Calculations on tetragonal ordered Na0.5Li0.5FeCl4 in #119 with r2SCAN+U+rVV10 yield a formation energy of -1.3 eV per atom.

Calculations on monoclinic Sc2PbK2O6 in #12 with DFT-r2SCAN yield a volume of 16 Å³ per atom.

With r2SCAN+U, we obtain for NiMn3Am4O12 in P-1 a states at the Fermi level of 0.025 per eV per atom.

With DFT-r2SCAN, we obtain for triclinic ScSeO4H in #2 an electron effective mass of 3.40 electron masses.

With r2SCAN+rVV10, we obtain for NaCaCl3 in R-3 an energy above hull of 12 meV/atom, a cohesive energy of 3.99 eV/atom and a density of 2.18 g/cm³.

With DFT-r2SCAN, we obtain for hexagonal Sr3Ba2Ge3Si4 in #189 a mean Bader basin volume (Ba) of 30.1 Å³, a mean Bader basin volume (Sr) of 20.3 Å³, a mean Bader basin volume (Ge) of 33.9 Å³ and a mean Bader basin volume (Si) of 25.9 Å³.

With r2SCAN+U, we obtain for tetragonal In2MnF4 in #139 an electron effective mass of 0.54 electron masses.

Calculations on Zr5Co4Ru in P4/mmm with DFT-r2SCAN yield a magnetic moment of 0.4 μB per atom.

With r2SCAN+rVV10, we obtain for trigonal InBi4Te7 in #164 an interband ε2 (0.5 eV) of 0.22, an interband ε2 (0.75 eV) of 3.4, an interband ε2 (1 eV) of 20, an interband ε2 (1.25 eV) of 34, an interband ε2 (1.5 eV) of 32 and an interband ε2 (2 eV) of 37.

With r2SCAN+U+rVV10 shifted to the HSE06 gap, we obtain for triclinic MoTlH2Br8 in #2 a refractive index at long wavelengths of 2.42, an electronic permittivity of 5.85, a refractive index at 589 nm of 2.40, a birefringence at long wavelengths of 0.240, a birefringence at 589 nm of 1.685 and an onset of direct absorption at 1 per μm of 1.10 eV.

Calculations on trigonal Pb2SrCs3Cl9 in #164 with r2SCAN+rVV10 yield an electron effective mass of 0.67 electron masses.

With r2SCAN+rVV10 shifted to the HSE06 gap, we obtain for rhombohedral AgBa2As in #166 a calculated onset above band gap of 0.13 eV, an onset of direct absorption at 10 per μm of 1.76 eV, a direct absorption at 589 nm of 29 per μm and an efficiency of an ideal solar cell 0.5 μm thick by direct absorption of 28.6 %.

With DFT-r2SCAN, we obtain for orthorhombic AgNi2Y2 in #65 an interband ε2 (3 eV) of 11 and an interband ε2 (5 eV) of 4.5.

With DFT-HSE06, we obtain for hexagonal lanthanum fluoride sulfide in #194 a calculated band gap of 3.9 eV. Measurements on LaSF (P4/nmm) find an optical gap of 2.8 eV (at an unstated temperature).

Calculations on hexagonal RbBrF2 in #194 with r2SCAN shifted to the HSE06 gap yield a refractive index at 589 nm (across c) of 1.41 and a refractive index at 589 nm (along c) of 1.74.

With r2SCAN+rVV10, we obtain for Cs3Zr2Cl9 in P63/mmc a mean Bader basin volume (Cs) of 36.4 Å³, a mean Bader basin volume (Zr) of 13.2 Å³ and a mean Bader basin volume (Cl) of 31.3 Å³.